* F6In2Ti [C2/m, no. 12]: r2SCAN+rVV10 calculated energy gap 1.35 eV
* In3Al2P2As3 [R3m], on the lattice of In3Ga2P2As3: PBEsol0 calculated energy gap 2.12 eV
* LaLiPtSn [F-43m, no. 216]: DFT (PBEsol) calculated energy gap 0.73 eV
* AlSSi [R-3m, no. 166], pressure: 1 GPa: HSE06+D3(BJ) calculated energy gap 1.48 eV
* BrHIY [P63mc, no. 186], +2% strain along [0001], no Poisson relaxation: MGGAC calculated energy gap 4.01 eV
* AuCdNiSr [R3m, no. 160]: HISS calculated energy gap 0.00 eV
* Al4GaN5 [Imm2, no. 44], +1% strain along [100], no Poisson relaxation: HSE06 hybrid DFT calculated energy gap 4.45 eV
* Mg2N3Nb [C2/c, no. 15]: DFT (PBEsol) calculated energy gap 1.29 eV
* AuCsO2 [C2/m, no. 12]: HSE06 hybrid DFT calculated energy gap 2.74 eV
* Nb3In [Pm-3n], -1% biaxial strain in the (110) plane: HSE06 hybrid DFT calculated energy gap 0.00 eV [measured: unstrained Nb3In (Pm-3n): band gap 0 eV (a metal, no gap)]
* Al3AsGaP3 [Pmm2, no. 25]: DD-r2SCANH calculated energy gap 2.31 eV
* Se3TeW2 [P-6m2, no. 187]: GW (G0W0@HSE06) calculated energy gap 1.21 eV
* Cd5HgS4Te2 [P3m1, no. 156]: r2SCAN meta-GGA calculated energy gap 0.00 eV
* Ge2SiSn2 [R3m, no. 160], pressure: 6 GPa: DFT (PBEsol) calculated energy gap 0.00 eV
* Ag2KSb [Fm-3m, no. 225], cell parameters taken from KNa2Sb: HSE03 calculated energy gap 0.00 eV
* Al5AsP4 [I-4m2, no. 119], [100] axis strained uniaxially by -2.4%: DFT (PBEsol) calculated energy gap 1.13 eV